DFT results

vdW-DF-cx predicts that SrLaS2F (P4/nmm) has an E_f of -2.96 eV/atom.
r²SCAN gives ScNi2P2 (P-3m1) a bulk modulus K of 141 GPa.
HSE gives BiMoN3 (Cmcm) a longest Mo bond length in the first coordination shell of 1.949 angstrom.
r²SCAN predicts that Cu2AlSi (Fm-3m) has a density of 5.827 g/cc, an average nearest-neighbor distance of 2.564 angstrom, an a-axis length of 5.922 angstrom and a mean bond length between the Cu site and its 8 nearest neighbours of 2.564 angstrom.
AM05 gives brownmillerite-type Sr2In2O5 (uniaxial strain ε = +1% along [001]) a calculated lowest direct band-gap energy E_dir of 1.083 eV.
PET-OMat-S (machine-learned potential) gives Ba2NiAuAs2 (P-6m2) a lowest ω_opt(Γ) (< 0 if imaginary) of 53.06 1/cm.
r²SCAN gives NaCl-type barium telluride an a-axis length of 7.062 angstrom, a density of 4.997 g/cc, an average nearest-neighbor distance of 3.531 angstrom, a minimum first-shell distance around Ba of 3.531 angstrom and a longest Ba bond length in the first coordination shell of 3.531 angstrom. Experiment gives BaTe (Fm-3m) a = 6.99 Å (powder, X-ray diffraction) and a density of 5.13 g/cm³ (298 K).
GGA-PBEsol predicts that SrCaS2O8 (P-3m1) has a G_VRH of 24.54 GPa, an E_VRH of 65.03 GPa, an elastic stiffness coefficient c11 of 106.7 GPa, an elastic stiffness coefficient c12 of 52.35 GPa and an elastic stiffness coefficient c13 of 39.09 GPa.